Computed values

PBE gives CuAu-ordered Ga2PAs [P-4m2] (+0.5% biaxial strain in the (001) plane) a computed bandgap of 0.77 eV. Experiment gives unstrained Ga2PAs (alloy, F-43m) a band gap of 2.0 eV (300 K). GW (G0W0@PBE) gives Ga2AlP3 [I-4m2, No. 119] (+2% isotropic strain within the (110) plane) a computed bandgap of 2.00 eV. GW (G0W0@PBE) gives Mo2Se3Te [P3m1] (-2% biaxial strain in the (0001) plane) (remark: doubtful) a computed bandgap of 0.87 eV. In the lab, Mo2Se3Te (alloy, P63/mmc) shows an optical gap of 1.42 eV (1 layer, photoluminescence peak). PBE predicts that Sr2HfSnO6 [P4/m, No. 83] (lattice parameters set to Sr2HfPbO6 values) has a computed bandgap of 2.76 eV. GW (G0W0@PBE) predicts that MgZnO2 [P3m1] (+1% biaxial strain in the (0001) plane) has a computed bandgap of 3.54 eV. When Mg0.5Zn0.5O (alloy) is measured, the band gap is 4.5 eV (film, metastable solid solution). optB88-vdW predicts that AlPt3 [Pm-3m] (on the lattice of FePt3) has a computed bandgap of 0.00 eV. LDA gives trigonal Te [P3221, No. 154] (-0.8% isotropic strain within the (0001) plane) (remark: doubtful: the gap is so narrow that the bands may be crossed or inverted) a computed bandgap of 0.04 eV. When unstrained Te (P3121) is measured, the band gap is 0.34 eV (300 K). HSEsol predicts that Pb2SSe [P4/mmm] (at 1 GPa) has a computed bandgap of 0.62 eV. As measured, PbS0.5Se0.5 (alloy, Fm-3m) at ambient pressure has a band gap of 0.33 eV (300 K). LDA gives Cs2AgCrCl6 [P-3m1, No. 164] (uniaxial strain ∥ [11-20]: +2%) a computed bandgap of 1.32 eV. HSE06@PBE predicts that ordered Mg0.5Cd0.5Se [Amm2, No. 38] has a computed bandgap of 2.28 eV. GLLB-SC gives zincite (ZnO) (uniaxial strain ∥ [11-20]: +1%) a computed bandgap of 2.22 eV. Experiment gives unstrained ZnO (wurtzite, P63mc) a band gap of 3.37 eV. PBE predicts that WO3 [P4/nmm, No. 129] has a computed bandgap of 0.59 eV. In experiments on WO3 (phase not stated), the band gap is 2.6 eV (direct). HSE06 gives Cd2SnS2Se [P3m1, No. 156] (lattice parameters set to Cd2ZnS2Se values) a computed bandgap of 1.02 eV. HSE06 gives Sc2Y3B3N8 [Pm, No. 6] a computed bandgap of 1.56 eV. GW (G0W0@PBEsol) gives thortveitite-type In2Si2O7 a computed bandgap of 5.00 eV. PBE+D3 predicts that Ga2AlSbAs2 [P3m1, No. 156] has a computed bandgap of 0.00 eV.